We ran r2SCAN meta-GGA on monoclinic GaTi₃C(110) in C2/m (film thickness 11.8 Å) and found that its vacuum work function is 3.02 eV.
When monoclinic ordered PbS₀.₉Se₀.₁ in C2/m is calculated with HSE06 hybrid DFT, the calculated widest gap in the density of states around EF is 0.842 eV and the calculated highest occupied to lowest unoccupied eigenvalue gap is 0.842 eV.
We ran DFT-LDA on tetragonal ZnNi₂Sc(110) in P4/mmm (film thickness 4.4 Å) (remark: doubtful) and found that its electronic density of states near the Fermi level (within about 0.2 eV) is 0.539 states/eV per atom.
When Mg2Cd2PdPtCu6 in R3m is calculated with PET-OMat-S (machine-learned potential), the GH is 40.51 GPa, the Hill-averaged Young's modulus is 108.0 GPa, the frequency of the highest optical mode at Γ in the computed cell is 297.9 cm^-1, the ΔH_mix relative to Mg₄PdPtCu₆ (R-3m) and Cd₄PdPtCu₆ (R-3m) is -15.82 meV atom⁻¹, the polycrystalline Poisson's ratio ν (Hill average) is 0.333 and the longitudinal sound speed in the polycrystalline material is 4.322 km s⁻¹.
When the (100) surface of CdZn4S4Se in I-4m2 (3.9 Å film) is calculated with r2SCAN meta-GGA, the ionization potential (IP) is 6.09 eV.
We ran TASK on tetragonal SnSrLi₂Se₄(100) in I-42m (film thickness 10.5 Å) and found that its CBM depth below vacuum is 3.78 eV.
We ran DFT (PBEsol) on lithium replacing potassium in tetragonal AcKCl₄ in P4/mmm (1/4 substitution) and found that its calculated widest gap in the density of states around EF is 4.398 eV and its calculated highest occupied to lowest unoccupied eigenvalue gap is 4.398 eV.
When lead replacing hafnium (6-fold site) in tetragonal Hf₃Si₂ in P4/mbm (1/18 substitution) is calculated with DFT (PBEsol), the substitution energy E_sub is 3.66 eV.
Experiment gives LiNiPO4 (Pnma) an optical gap of 5.1 eV (powder, main absorption edge in diffuse reflectance). Experiment gives LiNiPO4 (olivine, Pnma) an ordered moment of 2.2 μB (for Ni). When LiNiPO4 in Cmcm is calculated with HSE06 hybrid DFT, the calculated widest gap in the density of states around EF is 4.851 eV, the calculated highest occupied to lowest unoccupied eigenvalue gap is 4.851 eV and the highest spin moment of any atom is 1.763 μ_B.
We ran DFT-LDA on mercury replacing gold in tetragonal ZnAu₄PdMg₂ in P4/mmm (1/16 substitution) (remark: doubtful: it includes the strain energy of another functional's geometry) and found that its substitution energy E_sub is 0.41 eV.
We ran r2SCAN meta-GGA on a neutral Cu vacancy (next to 8 Au, 2 Cu and 2 Ni) in NiAu4Cu3 in Pmmm (32-atom cell) and found that its mean outward NN displacement Δr around the defect is -0.023 Å and its max. displacement of host atoms is 0.079 Å.
We ran MACE-MPA-0 (machine-learned potential) on rhombohedral YNaSSe in R3m and found that its compression modulus is 38 GPa.